First-principles data

* half-Heusler titanium nickel stannide: HSE06 hybrid DFT calculated least direct gap 1.59 eV
* Zn2Al2S5 (C2): HSE06 hybrid DFT calculated least direct gap 4.12 eV
* CdSiO₃ (cadmium metasilicate) (R3̄, no. 148): HSE06 hybrid DFT calculated least direct gap 4.31 eV [expt.: CdSiO3 (P21/c): band gap = 5.1 eV (powder, 10 K, synchrotron UV-VUV luminescence excitation edge)]
* CsInO₂ (I4̄2d, no. 122): r2SCAN meta-GGA calculated least direct gap 2.47 eV
* KTlCO₃ (C2/c, no. 15): HSE06 hybrid DFT calculated least direct gap 4.66 eV
* calcite-type scandium orthoborate (R3̄c, no. 167): HSE06 hybrid DFT calculated least direct gap 6.30 eV
* PbCd₂TiO₆ (R3, no. 146): HSE06 hybrid DFT calculated least direct gap 2.64 eV
* CdBr₂ (cadmium dibromide) (P3̄m1, no. 164): HSE06 hybrid DFT calculated least direct gap 4.21 eV [expt.: CdBr2 (R-3m): band gap = 4.5 eV]
* Bi₂ThO₄Se (P4/mmm, no. 123): HSE06 hybrid DFT calculated least direct gap 1.53 eV
* LaBN2 (R-3c): HSE06 hybrid DFT calculated least direct gap 3.09 eV
* Cu₂ZrTe₃ (C2/m, no. 12): HSE06 hybrid DFT calculated least direct gap 0.53 eV
* cubic RbSrCl₃: HSE06 hybrid DFT calculated least direct gap 6.17 eV
* InAlS₃ (Cmc2₁, no. 36): HSE06 hybrid DFT calculated least direct gap 3.11 eV
* BaBe₂N₂ (I4/mcm, no. 140): HSE06 hybrid DFT calculated least direct gap 2.40 eV
* Tl₂TiF₆ (P3̄m1, no. 164): PBE0 calculated least direct gap 6.52 eV, density 6.12 g/cm³
* PdP2O6 (Pmna): HSE06 hybrid DFT calculated least direct gap 4.10 eV
* CsPaO₃ (Cmmm, no. 65): r2SCAN+rVV10 calculated least direct gap 3.39 eV
* Sn2OSe (Pnma): HSE06 hybrid DFT calculated least direct gap 1.69 eV
* Cs₄CdZnO₄ (P2₁2₁2, no. 18): HSE06 hybrid DFT calculated least direct gap 3.23 eV
* IrPTe (Pca2₁, no. 29): HSE06+D3 calculated least direct gap 2.11 eV, density 10.97 g/cm³, energy above competing phases -55 meV/atom
* Ra₅Cl₂F₈ (R3m, no. 160): r2SCAN meta-GGA calculated least direct gap 5.87 eV
* Cd₃Te₂Cl₂ (I2₁3, no. 199): HSE06 hybrid DFT calculated least direct gap 2.63 eV
* CaTe (calcium monotelluride) (P6₃/mmc, no. 194): HSE06 hybrid DFT calculated least direct gap 2.85 eV
* DyTaO₄ (dysprosium orthotantalate) (P2/c, no. 13): HSE06 hybrid DFT (remark: 4f levels left out) calculated least direct gap 6.12 eV